With DFT-r2SCAN, we obtain for LiNbN2 (Pnma, orthorhombic) a lattice thermal conductivity in its best direction at 300 K by the Boltzmann equation in r2SCAN of 13.73 W/(m K).
With r²SCAN+rVV10, we obtain for orthorhombic MoF6 a magnetic moment of 0.00 μB per atom.
With DFT-HSE06, we obtain for KSeO2F (P21/m) a theoretical band gap of 4.78 eV.
Calculations on MnV2O5 (Cmcm) with DFT-HSE06 yield a theoretical least direct gap of 1.75 eV.
With DFT-r2SCAN, we obtain for ZnMoN2 (P63/mmc, hexagonal) a lattice thermal conductivity in its best direction at 300 K by the Boltzmann equation in r2SCAN of 18.31 W/(m K) and a share of the lattice thermal conductivity in r2SCAN at 300 K that is left in grains of 50 nm of 73 %.
Calculations on Y2Th (R-3m, rhombohedral) with DFT-r2SCAN yield a formation energy of 0.01 eV per atom.
Calculations on LiSiB (P63mc, hexagonal) with r²SCAN+rVV10 yield a highest vibration at Γ, without the longitudinal shift of 647 cm⁻¹, a scattering efficiency of the strongest Raman line between 700 and 1400 cm⁻¹ of 0.0 10⁻⁹ per cm and steradian and a scattering efficiency of all the Raman lines between 700 and 1400 cm⁻¹, longitudinal ones aside of 0.0 10⁻⁹ per cm and steradian.
Calculations on Sc3MgAu4 (R-3m, rhombohedral) with r²SCAN+rVV10 yield a volume of 18.7 Å³ per atom.
With DFT-PBEsol, we obtain for Pr3RuGe2 (Pnma, orthorhombic) a formation energy of -0.65 eV per atom.
With DFT-r2SCAN, we obtain for Mn2BeB2 (Cmmm, orthorhombic) a formation energy of -0.34 eV per atom.
With r²SCAN's bands fitted to HSE06's (with spin-orbit coupling), we obtain for LiGaSi (F-43m, cubic) a band gap of the bands used, in HSE06 with spin-orbit coupling of 0.54 eV.
With DFT-r2SCAN, we obtain for the (113) surface of Sc2NiGa8 (P4/mmm) (no spin) a surface energy of 0.96 J/m².
Calculations on LuGaO3 (P63cm) with DFT-HSE06 yield a theoretical least direct gap of 4.64 eV.
Calculations on K2AuSb (Cmcm, orthorhombic) with AMSET without the carriers' screening of phonons (r²SCAN's bands fitted to HSE06's, with spin-orbit coupling) yield a mobility of electrons at 600 K by AMSET of 18 cm²/(V s), a peak power factor with electrons at 600 K by AMSET of 4.8 μW/(cm K²), a Seebeck coefficient with 10¹⁹ electrons per cm³ at 600 K by AMSET of -302 μV/K, a peak figure of merit with electrons at 600 K for an assumed lattice of 0.22, a mobility of electrons at 600 K by AMSET along the second-best axis of 8 cm²/(V s) and a rate at which polar phonons scatter electrons in the pure crystal at 600 K of 238.0 per ps.
With DFT-r2SCAN, we obtain for the (001) surface of GaAl3O6 (P-1) a surface energy of 0.82 J/m².
With r²SCAN+rVV10, we obtain for InAs4Te7 (P-3m1) a volume of 28.3 Å³ per atom.
With DFT-r2SCAN, we obtain for Pr3Sn5 (Cmcm, orthorhombic) a density of 7.42 g/cm³, an energy above competing phases of 24 meV/atom and a states at Fermi level of 0.64 per eV per atom.
With DFT-HSE06, we obtain for ZrGe2O6 (P42/mnm) a theoretical least direct gap of 4.45 eV.
Calculations on Fe4Ti2O9 (P1, triclinic) with r²SCAN+U with the gap of HSE06, with independent particles yield a film's extinction coefficient k at 365 nm of 0.39 and a film's refractive index n at 365 nm of 2.81.
With DFT-r2SCAN, we obtain for Nb5B6 (Cmmm, orthorhombic) a formation energy of -0.85 eV per atom.
Calculations on Cu2ZnSiTeSe3 (P1, triclinic) with HSE06 with spin-orbit coupling yield a band gap with spin-orbit coupling in HSE06 of 1.71 eV, a split-off energy of the valence edge in HSE06 of 0.370 eV, a spin splitting at the valence edge in HSE06 of 2 meV, a linear coefficient of the valence edge's spin splitting in HSE06 of 0.20 eV Å, a share of Rashba's pattern in the valence edge's spins in HSE06 of 47 % and a share of the valence edge's spins on one axis in HSE06 of 100 %.
With DFT-r2SCAN, we obtain for WGeAs (C2/m) a formation energy of -0.02 eV per atom.
Calculations on Pu2Ga (P63/mmc, hexagonal) with DFT-r2SCAN yield a depth of absorption at 30.4 nm by TDDFT of 16.8 nm, a depth of absorption at 58.4 nm by TDDFT of 12.9 nm, a reflectance at 30.4 nm by TDDFT of 1.11 % and a reflectance at 58.4 nm by TDDFT of 3.1 %.
Calculations on Sc4IrTe (Pnma, orthorhombic) with r²SCAN+rVV10 yield a theoretical band gap of 0.00 eV.
Calculations on ZrSiTe (P4/nmm, tetragonal) with r²SCAN+D4 yield a bulk modulus of 49 GPa. As measured, it has a bulk modulus of 40.9 GPa (single crystal, high-pressure single-crystal X-ray diffraction).
With DFT-r2SCAN, we obtain for A15 Nb3Ga (Pm-3n, cubic) a density of 8.40 g/cm³, an energy above competing phases of 45 meV/atom, a cohesive energy of 5.77 eV/atom and a states at Fermi level of 1.55 per eV per atom.
With r²SCAN+rVV10, we obtain for Mg2CdTe3 (Cc, monoclinic) a lattice thermal conductivity along a at 300 K by the Boltzmann equation in r2SCAN of 4.65 W/(m K), a lattice thermal conductivity along b at 300 K by the Boltzmann equation in r2SCAN of 4.32 W/(m K), a lattice thermal conductivity along c at 300 K by the Boltzmann equation in r2SCAN of 4.68 W/(m K), a free path beyond which half of the heat is carried at 300 K by the Boltzmann equation in r2SCAN of 156.3 nm, a mean lattice thermal conductivity with one isotope of each element at 300 K by the Boltzmann equation in r2SCAN of 4.58 W/(m K) and a share of the heat-carrying phonons' scattering that is by four-phonon collisions at 300 K by the Boltzmann equation in r2SCAN of 18.3 %.
Calculations on Hf4CuSi4 (C2/m, monoclinic) with DFT-r2SCAN yield a bulk modulus of 161 GPa.
Calculations on Ru6Al5As (Immm, orthorhombic) with DFT-r2SCAN yield a volume of 13.3 Å³ per atom.
With DFT (LDA), we obtain for HfMoSb4 (Cm, monoclinic) a volume of 21.9 Å³ per atom.
Calculations on Cd5TeSe4 (P3m1) with G0W0 from r²SCAN yield a complexity factor of the electrons by G0W0 of 0.9, an electron mass by G0W0, in the lightest direction of 0.12 mₑ, an electron mass by G0W0, in the heaviest direction of 0.13 mₑ, an assured complexity factor of the electrons by G0W0 of 0.9 and an assured density-of-states mass of the electrons by G0W0 of 0.12 mₑ.
Calculations on YTaB4 (Pbam) with DFT-r2SCAN yield a volume of 10.9 Å³ per atom.